Calculated properties

When NaGeNbO5 (space group P21/c) is calculated with r²SCAN+rVV10 (remark: without LO-TO splitting), the top zone-centre optical mode is 947 cm^-1.
When Zn4KSb3O12 (space group R3) is calculated with DFT (r2SCAN) (remark: without LO-TO splitting), the top zone-centre optical mode is 715 cm^-1.
We ran DFT (r2SCAN) on Ca8Si19O40F12 (space group P1) (remark: without LO-TO splitting) and found that its top zone-centre optical mode is 1240 cm^-1.
When Li2TiWO6 (space group R3) is calculated with DFT (r2SCAN) (remark: without LO-TO splitting), the top zone-centre optical mode is 846 cm^-1.
We ran DFT (r2SCAN) on KBi2ScO6 (space group R3) (remark: without LO-TO splitting) and found that its top zone-centre optical mode is 689 cm^-1.
When ZnLi2Br4 (space group Pmn21) is calculated with r²SCAN+rVV10 (remark: without LO-TO splitting), the top zone-centre optical mode is 355 cm^-1.
We ran r²SCAN+rVV10 on Ga2S3 (space group Imm2) (remark: without LO-TO splitting) and found that its top zone-centre optical mode is 407 cm^-1. Experiment gives Ga2S3 (Cc) a highest zone-centre phonon of 411 cm⁻¹ (powder, infrared spectroscopy).
We ran DFT (r2SCAN) on KInO4H4 (space group C2) (remark: without LO-TO splitting) and found that its top zone-centre optical mode is 3715 cm^-1.
We ran r²SCAN+rVV10 on Ba2CsBr4Cl (space group I4/mcm) (remark: without LO-TO splitting) and found that its top zone-centre optical mode is 154 cm^-1.
When ZnScLiP2 (space group P3m1) is calculated with DFT (r2SCAN) (remark: without LO-TO splitting), the top zone-centre optical mode is 443 cm^-1.
When BaN3Cl (space group P21/m) is calculated with DFT (r2SCAN) (remark: without LO-TO splitting), the top zone-centre optical mode is 2141 cm^-1.
We ran DFT (r2SCAN) on orthorhombic SnCl2 (space group Pnma) (remark: without LO-TO splitting) and found that its top zone-centre optical mode is 258 cm^-1.